DFT results

Formula & Symmetry & System & Functional & Remark & Result & experiment \\
\hline
Ag3Cu3Sn2 & Pmm2 & +1% biaxial strain in the (001) plane & PBEsol & doubtful & E(ε) − E(0) 0.947 meV/atom & - \\
PtSSe & - & atomically thin sheet & PET-MAD-S 1.6 (machine-learned potential) & - & E$_f$ -0.43 eV/atom & - \\
stishovite (SiO$_2$) & - & - & PBEsol & - & theoretical band gap 4.85 eV & optical gap = 8.75 eV (single crystal, 290 K, optical absorption threshold) \\
CoCu$_3$ & Cmme & - & vdW-DF & - & DOS within ~0.2 eV of E$_F$ 0.640 states/eV per atom; spin polarisation of the electronic states near the Fermi level -51.39 %; largest single-site spin moment (m$_{max}$) 1.724 Bohr magnetons & - \\
Cs$_2$V$_2$Al$_2$O$_7$ & Cm & - & PBE+U & - & theoretical k-mesh bandgap (can be wider than the actual bandgap, values under 0.1 eV given as 0) 2.11 eV & - \\
ZrTaAl2 & Pmm2 & on the lattice of ZrTaSi2 & PBE & - & theoretical band gap 0.00 eV & - \\
WMoS$_2$Se$_2$ & P-6m2 & biaxially strained by -3% in the (0001) plane & PET-OMat-S+D3(BJ) (machine-learned potential) & without LO-TO splitting & maximum zone-center phonon frequency (no LO-TO splitting) 463 1/cm & - \\
InScAlAs$_3$ & Imm2 & - & PBEsol & - & harmonic mean of the directional hole effective masses 0.613 mₑ & - \\
Zr2Nb6C3N5 & P3m1 & - & PBE & - & DOS within ~0.4 eV of E$_F$ 0.513 states/eV per atom & - \\
PdCuSn$_2$ & P-3m1 & - & PBE & - & DOS within ~0.2 eV of E$_F$ 0.331 states/eV per atom; Fermi-surface average of v$_F$ 10.27 10⁵ m/s & - \\
h-BN & P63/mmc & +1.5% uniaxial strain along [0001], other dimensions held & LDA & doubtful & harmonic mean of the directional hole effective masses 1.099 mₑ & - \\
In8Te2Se5S & - & sheet, +3% uniaxial strain in its plane, at right angles to a shortest lattice vector & PBE+D3(BJ) & - & harmonic mean of the directional hole effective masses 0.269 mₑ & - \\
WMo$_3$S$_4$Se$_4$ & P3m1 & biaxially strained by -1% in the (0001) plane & r²SCAN+D3(BJ) & - & volume per atom 18.8 Å^3/atom & - \\
bcc K & - & - & PBEsol & doubtful & volume per atom 70.7 Å^3/atom & volume = 72.23 Å³/atom (78 K, diffraction) \\
W2SSe3 & P3m1 & -1.5% uniaxial strain along [1-100], other dimensions held & PBE+D3(BJ) & - & lowest q = 0 optical phonon frequency ν$_{opt}$ (minus sign if imaginary) 28.37 1/cm; mean high-frequency relative permittivity 12.86; direction-averaged n(0) 3.586 & - \\
IrNiGeSi & Pmc2$_1$ & [010] axis strained uniaxially by -1% & BLYP & - & theoretical band gap 0.00 eV & - \\
B19 MoIr & Pmma & -2% uniaxial strain along [010] & r2SCAN & - & DOS within ~0.2 eV of E$_F$ 0.665 states/eV per atom; Fermi-surface average of v$_F$ 5.896 10⁵ m/s; E(ε) − E(0) 11.54 meV/atom; uniaxial normal stress (compression negative) -12.94 GPa & - \\
ScLuO$_3$ & I4/mcm & - & SevenNet-0 (machine-learned potential) & - & volume per atom 13.2 Å^3/atom & - \\
Ni$_4$B$_3$ & C2/c & biaxially strained by -2% in the (100) plane & vdW-DF-C09 & - & DOS within ~0.4 eV of E$_F$ 0.429 states/eV per atom; E(ε) − E(0) 9.045 meV/atom; mean in-plane normal stress in the tension-positive convention -8.724 GPa & - \\
Hf$_3$Nb$_2$N$_5$ & R-3m & 12 GPa & r2SCAN & - & volume per atom 10.8 Å^3/atom & - \\
ScSe & Fm-3m & same cell size and shape as ScS & PBE & - & mean nearest-neighbour distance 2.611 angstrom; average of the 6 shortest interatomic distances from the Se site 2.611 angstrom & - \\
Ta & Fm-3m & - & PBEsol & - & volume per atom 18.2 Å^3/atom & Ta (P-421m): volume = 18.41 Å³/atom (diffraction) \\
ordered Sr$_{0.25}$Ca$_{0.75}$Si$_2$ & C222 & - & r2SCAN & - & volume per atom 21.2 Å^3/atom & - \\
RbNaBi$_2$F$_8$ & P2/m & - & WC & doubtful & harmonic mean of the directional hole effective masses 2.485 mₑ & - \\